{"formula": "Ru3InSiGe", "sg": "I4/mmm", "xc": "GGA-PBEsol", "remark": "without LO-TO splitting", "top optical phonon [cm⁻¹]": 339}
{"formula": "HfSSe", "sg": "P3m1", "xc": "r²SCAN+D3(BJ)", "remark": "without LO-TO splitting", "top optical phonon [cm⁻¹]": 324}
{"formula": "AgAl5", "sg": "Pmmm", "xc": "GGA-PBEsol", "remark": "without LO-TO splitting", "top optical phonon [cm⁻¹]": 311}
{"formula": "cubic BAs", "sg": "F-43m", "case": "uniaxially strained by +1.6% along [110]", "experiment": "unstrained BAs (zinc blende, F-43m): highest zone-centre phonon = 698 cm⁻¹ (single crystal, 294 K, Raman spectroscopy)", "xc": "PET-OMat-S (machine-learned potential)", "remark": "without LO-TO splitting", "top optical phonon [cm⁻¹]": 686}
{"formula": "InGa2Al2As5", "sg": "I-4m2", "case": "uniaxially strained by -3% along [110]", "xc": "SevenNet-0 (machine-learned potential)", "remark": "without LO-TO splitting", "top optical phonon [cm⁻¹]": 329}
{"formula": "LiAgSO4", "sg": "I-4", "xc": "MACE-MPA-0 (machine-learned potential)", "remark": "without LO-TO splitting", "top optical phonon [cm⁻¹]": 1010}
{"formula": "ScMnRhPt", "sg": "F-43m", "xc": "MACE-MPA-0 (machine-learned potential)", "remark": "without LO-TO splitting", "top optical phonon [cm⁻¹]": 237}
{"formula": "HfNbIn", "sg": "I4mm", "xc": "PET-OMat-S (machine-learned potential)", "remark": "without LO-TO splitting", "top optical phonon [cm⁻¹]": 175}
{"formula": "ordered Cd0.5Hg0.5Se", "sg": "R3m", "xc": "PET-MAD-S 1.6 (machine-learned potential)", "remark": "without LO-TO splitting", "top optical phonon [cm⁻¹]": 185}
{"formula": "ordered Ti0.5Hf0.5Cr2", "sg": "F-43m", "xc": "MACE-MPA-0 (machine-learned potential)", "remark": "without LO-TO splitting", "top optical phonon [cm⁻¹]": 336}
{"formula": "Ag2ZnSiTe4", "sg": "I-4", "case": "on the lattice of Ag2ZnTiTe4", "xc": "GGA-PBEsol", "remark": "without LO-TO splitting", "top optical phonon [cm⁻¹]": 323}
{"formula": "InGa3P2Sb2", "sg": "P-4m2", "case": "ε_biax = -2% in the (001) plane", "xc": "HSE", "remark": "without LO-TO splitting", "top optical phonon [cm⁻¹]": 344}
{"formula": "B2 RuSi", "case": "[110]–[001] shear strain: +3.38%", "xc": "GGA-PBEsol", "remark": "without LO-TO splitting", "top optical phonon [cm⁻¹]": 281}
{"formula": "MgCu2SnSSe3", "sg": "Cm", "xc": "r²SCAN", "remark": "without LO-TO splitting", "top optical phonon [cm⁻¹]": 333}
{"formula": "ScAuAg", "sg": "I4mm", "case": "uniaxially strained by +1% along [110]", "xc": "HSE", "remark": "without LO-TO splitting", "top optical phonon [cm⁻¹]": 218}
{"formula": "Zr6Ta3Ir2Rh", "sg": "Cmmm", "xc": "GGA-PBEsol", "remark": "without LO-TO splitting", "top optical phonon [cm⁻¹]": 217}
{"formula": "Rb2PtSe2", "sg": "Immm", "case": "+1.2% biaxial strain in the (100) plane", "xc": "GGA-PBEsol", "remark": "without LO-TO splitting", "top optical phonon [cm⁻¹]": 218}
{"formula": "In2GaN2As", "sg": "P3m1", "xc": "r²SCAN", "remark": "without LO-TO splitting", "top optical phonon [cm⁻¹]": 597}
{"formula": "TiSi3C4", "sg": "P3m1", "xc": "GGA-PBEsol", "remark": "without LO-TO splitting", "top optical phonon [cm⁻¹]": 856}
{"formula": "NiAgCu3", "sg": "R3m", "xc": "GGA-PBEsol", "remark": "without LO-TO splitting", "top optical phonon [cm⁻¹]": 268}
{"formula": "CaAg3Ga2", "sg": "Cmmm", "case": "biaxially strained by +2% in the (001) plane, cell otherwise fixed", "xc": "r²SCAN", "remark": "without LO-TO splitting", "top optical phonon [cm⁻¹]": 201}
{"formula": "Zr2ZnGa5", "sg": "Cmmm", "xc": "r²SCAN", "remark": "without LO-TO splitting", "top optical phonon [cm⁻¹]": 252}
{"formula": "Sn3S5Se", "sg": "P31m", "xc": "HSE06+D3(BJ)", "remark": "without LO-TO splitting", "top optical phonon [cm⁻¹]": 346}
{"formula": "Zr3TiP2S4", "sg": "Pm", "xc": "rVV10", "remark": "without LO-TO splitting", "top optical phonon [cm⁻¹]": 375}